[revPBE] ordered Sc0.8In0.2N (space group I4/mmm), (110)-oriented surface, d_slab = 9.1 Å: ionization potential = 3.52 eV
[DFT-PBEsol] PbBr2 (space group P4_2/mnm), (100)-oriented surface, d_slab = 14.1 Å: ionization potential = 6.53 eV
[SCAN] zinc-blende GaP (space group F-43m), (110)-oriented surface, d_slab = 7.7 Å: ionization potential = 5.64 eV [observed: ionisation energy = 5.95 eV ((110) face)]
[HSE06@PBE] ZrO2, (100) film, about 10 Å thick: ionization potential = 8.53 eV
[DFT-PBE] Bi2Sb2SeTe2S3, Si substituting for Sb (3-fold site) in a sheet, 25% Si: ionization potential = 5.00 eV
[DFT-PBE] lonsdaleite Si, (11-20)-oriented surface, 3.8 Å layer with hydrogen surface passivation: ionization potential = 5.65 eV
[DFT-PBE] ordered Mg0.5Zn0.5O (space group P3m1), (11-20)-oriented surface, d_slab = 4.9 Å: ionization potential = 5.69 eV
[PBE+D3(BJ)] SnSSe (space group C2/m), isolated sheet, 2-layer: ionization potential = 6.07 eV
[r2SCAN+D3(BJ)] Hf3SnSe2S6 (space group C2/m), sheet, 2 layers: ionization potential = 6.56 eV
[RPBE] Sn2CGe (space group R3m), (11-20)-oriented surface, d_slab = 7.9 Å: ionization potential = 4.11 eV
[DFT (LDA)] CuPt-ordered Ga0.5Al0.5As, (11-20)-oriented surface, d_slab = 8.1 Å: ionization potential = 5.38 eV
[revPBE+D3(BJ)] ordered Cd0.5Hg0.5S0.5Se0.5 (space group R3m), (11-20)-oriented surface, d_slab = 6.4 Å: ionization potential = 5.48 eV
[DFT-PBE] Ta2BaO6 (space group Pbam), (100)-oriented surface, d_slab = 6.1 Å: ionization potential = 5.34 eV
[r2SCAN+D3(BJ)] NbS2Br2 (space group P-1), isolated sheet, 1-layer: ionization potential = 5.88 eV
[WC] ordered Ga0.5In0.5As0.5Sb0.5 (space group R3m), (11-20)-oriented surface, d_slab = 8.8 Å: ionization potential = 4.66 eV
[DFT-HSE06] MgLiH3 (space group R3c), (11-20)-oriented surface, d_slab = 7.4 Å: ionization potential = 6.06 eV
[vdW-DF-C09] ZrTiO4 (space group Pmn21), (100) surface, 3.9 Å film: ionization potential = 7.39 eV
[DFT-PBE] A-type Y2O3 (space group P-3m1), (11-20)-oriented surface, d_slab = 5.5 Å: ionization potential = 3.79 eV
[DFT-PBEsol] ordered Sn0.5Ge0.5O2 (space group P-42_1m), (100)-oriented surface, d_slab = 4.6 Å: ionization potential = 8.42 eV
[DFT-r2SCAN] SrCl2 (space group Pnnm), (100)-oriented surface, d_slab = 16.5 Å: ionization potential = 7.80 eV
[PBE+rVV10L] BiSbS3 (space group C2/m), isolated sheet, 2-layer: ionization potential = 5.78 eV
[DFT-r2SCAN] HfSnO3 (space group R-3), isolated sheet, 1-layer: ionization potential = 5.83 eV
[optB86b-vdW] Pb3Sn2S5 (space group C2/m), (010) surface, 11.7 Å film: ionization potential = 4.50 eV
[HSEsol] Al3PAs2 (space group P3m1), (11-20)-oriented surface, d_slab = 6.0 Å: ionization potential = 5.93 eV
[DFT-PBEsol] ordered Sn0.5Ge0.5S0.5Se1.5, isolated sheet (remark: doubtful): ionization potential = 5.70 eV
[DFT-HSE06] ordered In0.5Ga0.5Se (space group P-3m1), isolated sheet, 2-layer: ionization potential = 5.93 eV
[PBE+D3] Al2BP3 (space group I-4m2), (100)-oriented surface, d_slab = 3.6 Å: ionization potential = 5.55 eV
[HSE06@PBE] ordered InSbSe1.5Te1.5 (space group Cm), isolated sheet, 2-layer: ionization potential = 5.50 eV
[HSE06@PBE] In2AlAs3 (space group Imm2), (010) surface, 18.9 Å film: ionization potential = 5.29 eV
[DFT-HSE06] WMoTe4, sheet: ionization potential = 5.11 eV
[DFT-HSE06] SnGe5S3Se3, isolated sheet (remark: doubtful: the step to a band edge, which was taken from another method's bands, may not hold here): ionization potential = 4.64 eV
[DFT-PBE] HfGeTe4 (space group Cmc2_1), (110)-oriented surface, d_slab = 3.8 Å: ionization potential = 4.92 eV